Formula	Space group	Functional	Remark	Cell volume per atom [Å^3/atom]	experimental value
TaRu₂Fe	Fm-3m, No. 225	DFT-r2SCAN	-	14.6	-
MgLaCu2Al	I-4m2	r²SCAN+SOC	-	19.8	-
YbNi₄P₂	P4₂/mnm, No. 136	MACE-MPA-0 (machine-learned potential)	-	12.8	volume = 12.75 Å³/atom (diffraction)
Zn₃NiO₄	Cmmm, No. 65	rigid-ion Morse (force field)	not the ground state	9.1	-
Cd₄SnS₄Se	R3m, No. 160	DFT-r2SCAN	-	21.6	-
LiAlO₂	R3m, No. 160	DFT (LDA)	-	9.9	LiAlO2 (P41212): volume = 10.52 Å³/atom (diffraction)
B2 MoW	Pm-3m	EAM (force field)	-	15.9	-
La₂GaAl₂Ge	P-6m2, No. 187	DFT-r2SCAN	-	24.1	-
Sr₂LiAgTe₂F₂	P-4m2, No. 115	DFT-HSE06	-	22.6	-
LuAgTe2	P-3m1	r²SCAN+SOC	-	28.0	-
KCd2F5	Immm	SevenNet-0 (machine-learned potential)	-	15.6	-
Pb₂Sn₄Zn₂SeS₇	P1, No. 1	PET-OMat-S (machine-learned potential)	-	26.6	-
Cd₄S₃Te	Cm, No. 8	PET-OMAD-S+D3(BJ) (machine-learned potential)	-	26.0	-
Mg₂Sn₃O₈	C2/m, No. 12	rigid-ion Morse (force field)	-	12.5	-
Ba₆NiCu	P-31c, No. 163	r²SCAN+rVV10	-	48.6	-
L12 Fe₃Ni	-	SevenNet-l3i5 (machine-learned potential)	-	11.6	-
Ba₂MgF₆	P-3m1, No. 164	DFT-HSE06	-	14.4	-
AuAg₂Sn	I-4m2, No. 119	DFT-PBEsol	-	18.3	-
Gd2Pd4SiGe3	Amm2	HISS	-	18.0	-
CdGa₄P₄Se	Cm, No. 8	DFT-r2SCAN	-	21.6	-
Cu4PdO8	F-43m	DFT-HSE06	doubtful	11.2	-
HfZrSnS₂Te₃Se	Cm, No. 8	r²SCAN+D3(BJ)	-	28.6	-
Ti4TaCo5	P4/mmm	DFT-PBEsol	-	12.8	-
Fe₂Pd₈Al	C2/m, No. 12	EAM (force field)	-	14.3	-
Y2ScIrGa3SnGe	Pm	DFT-HSE06	-	19.9	-
Mn₂FeGeN	I4/mcm, No. 140	DFT-PBEsol	-	10.1	-
BaMnAl3	Pm-3m	r²SCAN+rVV10	-	21.3	-
Te₅S	P1, No. 1	DFT (LDA)	-	30.0	-
Pt3Ag2Cu2	C2/m	EAM (force field)	-	14.1	-
SrMg₂Zn₂	I4/mmm, No. 139	PET-MAD-S 1.6 (machine-learned potential)	-	23.9	-
HfTiZr4Ga4	P4/m	DFT-r2SCAN	-	19.4	-
Ti3InAl2	P4/mmm	DFT-r2SCAN	-	17.0	-